Computed values

| compound | space group | case | theory | calculated electronic band gap [eV] | experiment |
|---|---|---|---|---|---|
| ordered Zn₀.₅Hg₀.₅S₀.₅Se₀.₅ | No. 10 | - | HSE06 | 0.00 | - |
| ordered AlSBr₀.₂₅Cl₀.₂₅I₀.₅ | No. 1 | - | r2SCAN+D3(BJ) | 2.30 | - |
| Cs2CuAuCl2Br4 | I4/mmm | -3% uniaxial strain along [100], other dimensions held | HSE06 | 1.19 | - |
| Sr₃MoO₆ | No. 12 | at 20 GPa | mBJ | 3.34 | - |
| Ni₂AuIn | No. 123 | +1.5% biaxial strain in the (100) plane | TASK | 0.00 | - |
| HfTaAl | No. 194 | - | PBEsol | 0.00 | - |
| palmierite-type Sr₃V₂O₈ | - | +3% biaxial strain in the (0001) plane | HSE06 | 5.32 | unstrained Sr3V2O8 (R-3m): band gap 3.45 eV (powder, 295 K, UV-visible diffuse reflectance) |
| SeO₂ | No. 1 | - | rev-vdW-DF2 | 3.30 | - |